DFT results

ThNiBN (P4/nmm) by r2SCAN meta-GGA => calculated density 10.39 g/cc, decomposition energy (negative if stable) -3 meV atom⁻¹, energy of cohesion 6.50 eV per atom, density of states at the Fermi level 0.47 per eV per atom
CeZnPO (R-3m) by r2SCAN meta-GGA => V/N 18 Å³/atom
monoclinic TlAgV2O6 (No. 15), (100) facet, against: SiC by HSE06, as a correction to r2SCAN (remark: about 2.0 eV more on a face of like energy) => IP (HSE06) 6.54 eV, HSE06 electron affinity 2.64 eV
orthorhombic Ru2Ge (No. 62), (013) facet by r2SCAN meta-GGA => E_surf 1.9 J/m²
orthorhombic ZnInAsTe (No. 31) by DD-RSH-CAM with spin-orbit coupling => computed band gap 1.3 eV
Ti(CO3)2 (P21/c) by r2SCAN meta-GGA => separation between the self-trapped electron level and the bottom of the conduction band 0.84 eV, self-trapping energy of the electron polaron 0.20 eV, small electron polaron binding energy on a metal or metalloid site 0.20 eV
monoclinic Sc5Te8 (No. 12), (001) facet by r2SCAN meta-GGA => E_surf 0.4 J/m²
tetragonal NaInGeSe4 (No. 82) by DD-RSH-CAM with spin-orbit coupling => computed band gap 3.1 eV
Bi2OSe2 (P4/nmm), (001) surface by r2SCAN+rVV10 => semilocal electron affinity χ = E_vac − EC 4.59 eV, ionization energy (IE) calculated with a semilocal XC functional 5.55 eV
monoclinic zinc pyroarsenate (No. 12) by r2SCAN+rVV10 => formation energy per atom -1.5 eV per atom
rhombohedral Sc4TeS2 (No. 166), (10-17) facet by r2SCAN meta-GGA (remark: on (10−17), next to Sc) => DFT-r2SCAN reaction barrier for H2 dissociation from the adsorbed molecular precursor 0.06 eV, r2SCAN energy of H2 fragments coadsorbed on neighboring sites -2.37 eV, r²SCAN transition state energy for dissociative chemisorption of H2 -0.12 eV
rhombohedral Ti4WC4N (No. 166), (10-110) facet by the study of adsorption in BEEF-vdW (on RPBE's structures) => BEEF-vdW ensemble uncertainty in the H adsorption energy 0.12 eV
hematite (ferric oxide) by HSE06 hybrid DFT => computed band gap 3.4 eV [measured: band gap = 2.2 eV (hematite)]
cubic uranium dodecaboride (No. 225), compare: elements by DFT-LDA => LDA equilibrium volume 7.65 Å³/atom, LDA-calculated formation enthalpy ΔHf at 0 K -0.260 eV per atom, largest magnetic moment on any atom from DFT-LDA 0.00 Bohr magnetons [measured: volume = 8.01 Å³/atom (diffraction), formation enthalpy = -103.5 kcal/mol (298 K)]
tetragonal Nb4FeP (No. 97), (310) facet by r2SCAN meta-GGA => E_surf 2.6 J/m²
orthorhombic calcium titanate by HSE06+D3 => net magnetic moment μ 0.0 μ_B/atom